Computed values

## eta-AuSn$_4$ [Ccce, No. 68], +1.6% axial strain in the [001] direction
HSE06 results
density of states N(E) averaged over approximately E$_F$ ± 0.2 eV: 0.395 states/eV per atom
energy relative to the unstrained structure: 1.319 meV atom⁻¹
uniaxial stress (tension positive): 1.103 GPa

## AlBAsSb [Pmm2, No. 25], under uniaxial strain of +4.5% in the [001] direction, other dimensions fixed
r²SCAN results
calculated band gap E$_g$: 0.00 eV

## Hf$_2$NbSi [P4/mmm, No. 123]
r²SCAN results
density: 10.75 g/cm^3
average nearest-neighbor distance: 2.877 Å
cell length a: 3.481 Å
unit-cell edge length c: 6.094 Å
average of the 14 shortest interatomic distances from the Si site: 3.064 Å

## PbZn$_3$Se$_2$Te$_2$ [R3m, No. 160]
LDA results
calculated minimum vertical band gap: 0.483 eV

## Mg2Pd2Al [Immm], +1.5% uniaxial strain along [001], other dimensions held
AM05 results
density of states N(E) averaged over approximately E$_F$ ± 0.2 eV: 0.384 states/eV per atom

## ZnPb$_2$Br$_5$Cl [Cm, No. 8]
SCAN+rVV10 results
orientationally averaged effective hole mass (harmonic average): 1.066 m_0

## CdZnS2 [Pmc21]
PBEsol results
remark: without LO-TO splitting
highest phonon wavenumber at q = 0 (without LO–TO splitting): 324 cm-1

## CaNiAuSi$_2$ [I-4m2, No. 119]
PET-OMat-S (machine-learned potential) results
bulk modulus B$_0$: 102 GPa

## Na$_2$LaBiS$_4$ [P2/m, No. 10]
r²SCAN results
atomic volume: 24.7 Å3/atom

## TaNbWMo [I4/mmm, No. 139], -1% biaxial strain parallel to (001)
HSE06 results
calculated band gap E$_g$: 0.00 eV

## HgMgSe$_2$ [Pmc2$_1$, No. 26], +1.2% biaxial strain parallel to (001)
PBEsol results
lowest zone-center optical phonon frequency (negative if imaginary): 21.10 cm-1

## Mo$_2$NiRh [Cmmm, No. 65]
SCAN results
density of states N(E) averaged over approximately E$_F$ ± 0.2 eV: 0.806 states/eV per atom
mean Fermi velocity ⟨v$_F$⟩: 3.683 10⁵ m/s

## hafnium titanate [I-4m2, No. 119]
r²SCAN results
remark: doubtful: two programs disagree under PBEsol
unit-cell edge length c: 10.08 Å

## Sr2CuInO3Se [P4/nmm], on the lattice of Sr2CuInO3S
HISS+SOC results
calculated band gap E$_g$: 2.53 eV
measured: unstrained Sr2CuInO3Se (P4/nmm): band gap 1.88 eV (powder, diffuse reflectance)

## InAl3N4 [Pm]
PET-OMAD-S (machine-learned potential) results
remark: without LO-TO splitting
highest phonon wavenumber at q = 0 (without LO–TO splitting): 766 cm-1

## Cd5Cu [P-3m1]
optB88-vdW results
atomic volume: 20.7 Å3/atom

## NbCo$_2$Cu [P4/mmm, No. 123], keeping the NbRh$_2$Cu lattice
SevenNet-0 (machine-learned potential) results
remark: without LO-TO splitting
highest phonon wavenumber at q = 0 (without LO–TO splitting): 119 cm-1

## ScIn$_3$GaN$_5$ [R3m, No. 160]
r²SCAN results
lowest zone-center optical phonon frequency (negative if imaginary): 51.90 cm-1
average κ$_L$ at 300 K: 42.42 W/(m K)
κ$_L$ (⊥ c, 300 K): 52.10 W/(m K)
κ$_l$,avg (300 K, no isotope scattering): 42.98 W/(m K)

## Ga4PAs2Sb [P-42m]
r²SCAN+rVV10 results
remark: doubtful: it includes the strain energy of another functional's geometry
heat of formation: -0.35 eV per atom

## RbSnInBr4Cl2 [C2]
r²SCANh results
calculated minimum vertical band gap: 3.412 eV

## InAl$_4$N$_5$ [R-3m, No. 166]
PBEsol results
remark: doubtful
orientationally averaged effective hole mass (harmonic average): 0.644 m_0

## monoclinic gallium oxide
PBEsol results
calculated band gap E$_g$: 2.22 eV
measured: band gap 4.9 eV (monoclinic)

## Ta$_4$Au [I4/m, No. 87]
EAM (force field) results
remark: doubtful: it relaxed to a cell whose proportions differ from the given one's by over 8%
Voigt–Reuss–Hill shear modulus: 56.49 GPa
Young's modulus (Voigt–Reuss–Hill average): 152.2 GPa
elastic tensor component C$_{11}$: 241.8 GPa
elastic tensor component C$_{12}$: 120.3 GPa
elastic tensor component C$_{13}$: 138.9 GPa
elastic tensor component C$_{33}$: 212.4 GPa

## TiAuIn [P6$_3$/mmc, No. 194]
PET-OMat-S (machine-learned potential) results
lowest zone-center optical phonon frequency (negative if imaginary): 49.78 cm-1

## Co3CuAl2 [P4mm]
PBEsol+DMFT results
largest screened d-shell local moment in the paramagnetic phase: 0.644 μ_B
largest instantaneous d-shell moment m$_{inst}$: 1.503 μ_B
quasiparticle mass enhancement: 2.022

## NbPdS$_2$ [P-6m2, No. 187]
PBEsol results
lowest zone-center optical phonon frequency (negative if imaginary): 93.77 cm-1

## ZrCuAl [P6$_3$/mmc, No. 194]
MACE-MPA-0 (machine-learned potential) results
atomic volume: 16.8 Å3/atom

## BaSr$_2$S$_3$ [Immm, No. 71]
SevenNet-l3i5 (machine-learned potential) results
Voigt–Reuss–Hill shear modulus: 17.77 GPa
Young's modulus (Voigt–Reuss–Hill average): 46.20 GPa
polycrystalline Poisson's ratio ν (Hill average): 0.300
polycrystalline longitudinal sound velocity: 4.168 km s⁻¹
speed of sound (shear waves, polycrystal): 2.229 km s⁻¹
Debye temperature (elastic): 234.4 K

## Li$_2$TlAsI$_6$ [R-3, No. 148]
MACE-MPA-0 (machine-learned potential) results
atomic volume: 39.6 Å3/atom

## Zr2PbGeS6Se2 [Cm], at 3 GPa
r²SCAN+D3(BJ) results
calculated minimum vertical band gap: 0.798 eV

## K4Pd2S5O [Cm]
SevenNet-l3i5 (machine-learned potential) results
speed of sound (shear waves, polycrystal): 1.612 km s⁻¹
Debye temperature (elastic): 192.5 K

## Sc$_2$PbTiO$_6$ [R3, No. 146], +3.6% biaxial strain parallel to (0001)
PBEsol results
calculated band gap E$_g$: 2.32 eV